First-principles data

Q: What does rigid-ion Morse (force field) give for Zr₂GeSnO₈ [I4̄] (remark: without LO-TO splitting)?
A: The ω_max(Γ) is 877 cm^-1.

Task: estimate the PET-OMAD-S (machine-learned potential) result for Ag₂GeS₃ [Cc] ((010) in-plane biaxial strain of +1%) (remark: without LO-TO splitting).
Answer: ω_max(Γ) 395 cm^-1

Q: What does DFT-PBEsol give for SnPb₂SSe₂ [I4mm]?
A: The compression modulus is 55 GPa.

Task: estimate the MACE-MPA-0 (machine-learned potential) result for LaCo2GeP [I4mm].
Answer: ΔE_f -0.82 eV/atom

Q: What does HSE12 give for GaFeMn₂ [F4̄3m]?
A: The computed energy gap is 0.00 eV.

Q: What does DFT-PBEsol give for Ba4ZnCuO6 [C2/m] (remark: without LO-TO splitting)?
A: The ω_max(Γ) is 520 cm^-1.

Task: estimate the DFT-PBEsol result for NiAs-type beryllium telluride [P6₃/mmc].
Answer: density of electronic states g(E) within roughly 0.2 eV on either side of the Fermi level 0.166 states/eV per atom, average Fermi velocity 5.661 10⁵ m/s and energy relative to zinc blende 421.2 meV atom⁻¹

Task: estimate the DFT-PBEsol result for MgZn4S5 [R3m] (remark: doubtful).
Answer: lattice contribution to the c-axis thermal conductivity at 300 K 13.44 W/m·K

Q: What does vdW-DF-cx give for AgCuAu [P3m1] (remark: doubtful)?
A: The average Fermi velocity is 10.84 10⁵ m/s.

Task: estimate the DFT-PBEsol result for InAgSc [Amm2].
Answer: density of electronic states g(E) within roughly 0.4 eV on either side of the Fermi level 0.705 states/eV per atom, G_VRH 41.05 GPa, VRH Young's modulus 106.1 GPa, ω_max(Γ) of the simulation cell 226.9 cm^-1, polycrystalline Poisson's ratio ν (Hill average) 0.292 and polycrystalline longitudinal sound velocity 4.364 km/s

Q: What does r2SCAN+rVV10 give for Ge₂S₃Se [Pm] ((100) in-plane biaxial strain of -1%)?
A: The d_max from Ge to its first coordination shell is 2.509 Å and the ε_⊥ (normal to the (100) plane) is 0.647 %.

Task: estimate the DFT-r2SCAN result for NiNb₃ [Pm3̄n].
Answer: density of electronic states g(E) within roughly 0.2 eV on either side of the Fermi level 1.058 states/eV per atom, G_VRH 84.21 GPa, VRH Young's modulus 220.4 GPa, elastic tensor component C11 363.6 GPa, elastic tensor component C12 105.9 GPa and elastic tensor component C44 62.94 GPa

Q: What does DFT-r2SCAN give for Cs3RbAu2P2 [Pm] (remark: doubtful)?
A: The static k value is 14.2.

Q: What does rigid-ion Morse (force field) give for Zn₂Ge₃O₈ [C2/m]?
A: The compression modulus is 165 GPa.

Task: estimate the LDA (VWN) result for tin monosulfide (SnS) [Cmc2₁].
Answer: computed energy gap 0.85 eV
In experiments on SnS (orthorhombic, Pnma), the band gap is 1.08 eV.

Q: What does PET-OMat-S (machine-learned potential) give for BeInAlSe4 [I-4]?
A: The volume is 24.6 Å3/atom.

Task: estimate the r2SCAN+SOC result for Au4Ag2ZnCd [I4/mmm] (+3% uniaxial strain along [110], other dimensions held).
Answer: density of electronic states g(E) within roughly 0.2 eV on either side of the Fermi level 0.285 states/eV per atom

Task: estimate the DFT-HSE06 result for Sn₂CuCa₃ [P4/mmm].
Answer: density of electronic states g(E) within roughly 0.2 eV on either side of the Fermi level 0.390 states/eV per atom

Q: What does DFT (LDA) give for rock-salt gallium nitride ((111) in-plane biaxial strain of -1%)?
A: The strain energy per atom is 3.907 meV atom⁻¹ and the mean in-plane stress (negative in compression) is -6.675 GPa.

Task: estimate the HISS result for CuSn4 [Ccce] (+1% uniaxial strain along [010]).
Answer: density of electronic states g(E) within roughly 0.2 eV on either side of the Fermi level 0.362 states/eV per atom, strain energy per atom 0.692 meV atom⁻¹ and uniaxial normal stress (compression negative) 1.067 GPa

Task: estimate the DFT (LDA) result for Zr₂Te₄SeS [Pm].
Answer: volume 25.2 Å3/atom

Task: estimate the MS1 result for Pt2Zn2Ge [P-3m1] (remark: doubtful: the cell isn't fully relaxed).
Answer: computed energy gap 0.00 eV

Q: What does DFT-HSE06 give for AlB₃N₃P [R3m]?
A: The lowest zone-center optical phonon frequency (negative if imaginary) is 154.0 cm^-1.

Task: estimate the PET-OMat-S (machine-learned potential) result for GaB₃N₃P [R3m] (remark: without LO-TO splitting).
Answer: ω_max(Γ) 1157 cm^-1

Task: estimate the PET-OMat-S (machine-learned potential) result for Cu₄Ni [I4/m].
Answer: ΔE_f 0.00 eV/atom

Task: estimate the DFT-r2SCAN result for rock-salt lanthanum monoxide ((001) in-plane biaxial strain of +1.5%) (remark: doubtful).
Answer: 300 K lattice-scattering resistivity in the basal plane 43.87 μΩ·cm, phonon contribution to the c-axis resistivity at 300 K 40.39 μΩ·cm, electron-phonon coupling strength λ 1.429 and electronic MFP λ_e (T = 300 K) 2.250 nm
Experimentally, unstrained LaO (Fm-3m) has an electron–phonon coupling constant of 0.68 (polycrystal, by McMillan's formula, McMillan equation). Experimentally, unstrained LaO (NaCl type, Fm-3m) has a resistivity of 270 μΩ cm (300 K).

Q: What does DFT-PBEsol give for Sr₂BaO₃ [P3̄m1]?
A: The elastic tensor component C33 is 153.9 GPa, the elastic tensor component C44 is 53.93 GPa, the polycrystalline Poisson's ratio ν (Hill average) is 0.258, the polycrystalline longitudinal sound velocity is 5.292 km/s, the polycrystalline shear wave velocity is 3.022 km/s and the θ_D^el is 380.7 K.

Task: estimate the DFT-r2SCAN result for Ga₅P₃Sb₂ [R3m].
Answer: lattice constant a 4.051 Å, unit-cell edge length c 49.69 Å, crystallographic density D_x 4.833 g cm⁻³, average nearest-neighbor distance 2.428 Å, shortest P–neighbor distance in the first coordination shell 2.348 Å and d_max from P to its first coordination shell 2.447 Å

Q: What does DFT-PBEsol give for Rb₂SeBr₄ [I4/mmm] ((110) in-plane biaxial strain of +2%)?
A: The volume is 38.1 Å3/atom.

Task: estimate the r2SCAN+SOC result for TaRu5Si4 [P4/mmm] (+1.5% biaxial strain in the (110) plane).
Answer: density of electronic states g(E) within roughly 0.2 eV on either side of the Fermi level 0.361 states/eV per atom and mean in-plane stress (negative in compression) 5.163 GPa

Q: What does PBEsol+DMFT give for ZnTi₂La [P4/mmm] (with the lattice vectors of LaSc₂Zn)?
A: The largest paramagnetic-state d-shell local moment at long times is 0.721 Bohr magnetons, the highest instantaneous on-site magnetic moment of the d electrons is 1.848 Bohr magnetons and the quasiparticle mass renormalization is 1.562.

Task: estimate the PET-MAD-S 1.6 (machine-learned potential) result for ZrAuGe2 [P4/mmm].
Answer: elastic tensor component C44 41.44 GPa and polycrystalline Poisson's ratio ν (Hill average) 0.371